Simulation summary

Compound, Space group, Case, Method, Remark, Vacuum work function [eV], expt.
"Cu(100), with half a layer of Cl in fourfold hollows (c(2×2))", -, -, r²SCAN+rVV10, -, 5.36, -
tetragonal NbAl3 (112) surface, I4/mmm, axes: 3.8 × 3.8 × 8.6 Å, r²SCAN+rVV10//rev-vdW-DF2, not checked against measurements, 4.37, -
VAl3, I4/mmm, "(101) surface, outer planes as cut: Al/V/Al/Al at depths of 0.0/0.9/1.7/2.6 Å, axes: 3.8 × 3.8 × 8.3 Å", optB88-vdW//rev-vdW-DF2, not checked against measurements, 4.66, -
tetragonal ZrAl3 (110) surface, I4/mmm, "outer planes as cut: Al4/Al2Zr2/Al4/Al2Zr2 at depths of 0.0/1.4/2.8/4.3 Å, axes: 4.0 × 4.0 × 17.3 Å", RPBE//rev-vdW-DF2, not checked against measurements, 4.00, "ZrAl3 (phase not stated): work function 3.31 eV (1400 K, approximate)"
tetragonal Al3Ta (211) surface, I4/mmm, "outer planes as cut: Al/Al/Al/Ta at depths of 0.0/0.4/0.8/1.3 Å, axes: 3.8 × 3.8 × 8.6 Å", optB88-vdW//rev-vdW-DF2, not checked against measurements, 4.35, "Al3Ta (phase not stated): work function 3 eV (1500 K, approximate)"
Co(0001) with Ni in a quarter of its top layer, -, -, r²SCAN+rVV10, the added element's arrangement is assumed, 5.04, -
niobium(100), -, -, RPBE, -, 3.39, -
ruthenium (0001) surface with a quarter of its top-layer atoms replaced by molybdenum, -, -, RPBE, the added element's arrangement is assumed, 4.78, -
tungsten(110), -, -, DFT-PBEsol, -, 4.91, -
cubic NiAl, Pm-3m, "(2 2 -1) facet, unreconstructed stepped surface with (110) terraces, edge termination ranked second in stability by PBEsol at midpoint chemical potentials, minimum coordination number 7 (on Ni), Al-deficient by 0.5 atoms per period vs. bulk and terraces", RPBE on rescaled PBEsol geometries, not checked against measurements, 4.47, -
orthorhombic Ni2Si (100) surface, Pnma, "outer planes as cut: Si/Ni/Ni/Ni at depths of 0.0/0.2/0.9/1.3 Å, axes: 5.0 × 3.7 × 7.0 Å", RPBE//rev-vdW-DF2, not checked against measurements, 4.56, Ni2Si (Pnma): work function 4.9 eV
molybdenum (110) surface with a quarter of its top-layer atoms replaced by palladium, -, -, r²SCAN+rVV10, the added element's arrangement is assumed, 4.67, -
NiSi, Pnma, "(110) surface, outer planes as cut: Si/Ni2/Si/Si at depths of 0.0/0.5/1.0/1.4 Å, axes: 5.2 × 3.4 × 5.6 Å", RPBE//rev-vdW-DF2, not checked against measurements, 4.58, NiSi (Pnma): work function 4.84 eV (approximate value)
CuAl2, I4/mcm, "(110) surface, outer planes as cut: Cu2/Al/Al2/Al at depths of 0.0/0.8/2.1/3.5 Å, axes: 6.0 × 6.0 × 4.9 Å", rev-vdW-DF2, not checked against measurements, 4.70, -
cubic TiN, Fm-3m, "(9 -1 1) facet, vicinal of (100), no reconstruction, lowest-energy step termination at mid-range μ in PBEsol, lowest CN = 3 (N), N step excess of +0.5 atoms per period over bulk and terrace contributions", DFT-PBEsol, not checked against measurements, 3.56, -
WSi2, -, "(3 3 -2) surface, C11b structure, unreconstructed, vicinal to (110), lowest-energy edge termination in PBEsol at midway chemical potentials, whose least coordinated atom is Si with 5 neighbours, with 1 more Si atom per period than the crystal and its terraces would have", LDA on rescaled PBEsol geometries, not checked against measurements, 4.56, -
orthorhombic HfSi (111) surface, Pnma, "outer planes as cut: Hf/Hf/Si/Hf at depths of 0.0/0.3/0.6/0.7 Å, axes: 6.9 × 3.8 × 5.2 Å", RPBE//rev-vdW-DF2, not checked against measurements, 3.25, -
ScSi, Cmcm, "(010) surface, outer planes as cut: Sc/Sc/Si/Si at depths of 0.0/2.2/2.8/4.4 Å, axes: 4.0 × 9.9 × 3.7 Å", rev-vdW-DF2, not checked against measurements, 2.97, -
bare RuAl(110), -, -, rev-vdW-DF2, -, 4.91, -
orthorhombic Rh2Si (012) surface, Pnma, "outer planes as cut: Si/Rh/Rh/Rh2 at depths of 0.0/0.2/0.3/0.9 Å, axes: 5.5 × 3.9 × 7.4 Å", rev-vdW-DF2, not checked against measurements, 5.00, -
cubic CoSi2 (111) surface, Fm-3m, outer planes as cut: Si/Si/Co/Si at depths of 0.0/1.5/2.3/3.1 Å, rev-vdW-DF2, not checked against measurements, 5.57, CoSi2 (Fm-3m): work function 4.4 eV
orthorhombic TiSi (210) surface, Pnma, "outer planes as cut: Ti2/Si2/Si2/Ti2 at depths of 0.0/0.1/1.8/1.9 Å, axes: 6.5 × 3.6 × 5.0 Å", optB88-vdW//rev-vdW-DF2, not checked against measurements, 4.08, -
"bare WC(0001), ending in W", -, -, RPBE, -, 4.81, -
TaSi2, P6422, "(10-12) surface, outer planes as cut: Si/TaSi/Ta/TaSi at depths of 0.0/0.4/0.8/1.3 Å", rev-vdW-DF2, not checked against measurements, 4.54, TaSi2 (P6222): work function 4.71 eV (298 K)
orthorhombic PtSi (102) surface, Pnma, "outer planes as cut: Pt/Si/Pt/Si at depths of 0.0/0.6/0.7/1.0 Å, axes: 5.7 × 3.6 × 6.0 Å", rev-vdW-DF2, not checked against measurements, 4.99, PtSi (Pnma): work function 5.4 eV (300 K)
tetragonal Al3Ti (103) surface, I4/mmm, "outer planes as cut: Al/Ti/Al/Al at depths of 0.0/0.6/1.1/1.7 Å, axes: 3.8 × 3.8 × 8.6 Å", RPBE//rev-vdW-DF2, not checked against measurements, 4.05, -
orthorhombic IrSi (102) surface, Pnma, "outer planes as cut: Si/Ir/Si/Si at depths of 0.0/0.3/0.4/0.7 Å, axes: 5.6 × 3.3 × 6.3 Å", RPBE//rev-vdW-DF2, not checked against measurements, 4.66, IrSi (Pnma): work function 5.08 eV (photoemission in UHV)
cubic IrAl (110) surface, Pm-3m, -, optB88-vdW//rev-vdW-DF2, not checked against measurements, 5.18, -
MoSi2, I4/mmm, "(211) surface, outer planes as cut: Si/Mo/Si/Si at depths of 0.0/0.5/0.9/1.4 Å, axes: 3.2 × 3.2 × 7.9 Å", rev-vdW-DF2, not checked against measurements, 4.69, MoSi2 (I4/mmm): work function 4.73 eV
Al, Fm-3m, "(11 -1 1) surface, unreconstructed, vicinal to (100)", RPBE on rescaled PBEsol geometries, not checked against measurements, 4.15, -
monoclinic CuAl (100) surface, C2/m, "outer planes as cut: Al/Cu/Cu/Al at depths of 0.0/0.9/1.0/1.9 Å, axes: 12.1 × 4.1 × 6.9 Å", optB88-vdW//rev-vdW-DF2, not checked against measurements, 4.33, -
RhAl, Pm-3m, "(210) surface, outer planes as cut: Rh/Al/Rh/Al at depths of 0.0/0.7/1.3/2.0 Å", RPBE//rev-vdW-DF2, not checked against measurements, 4.17, -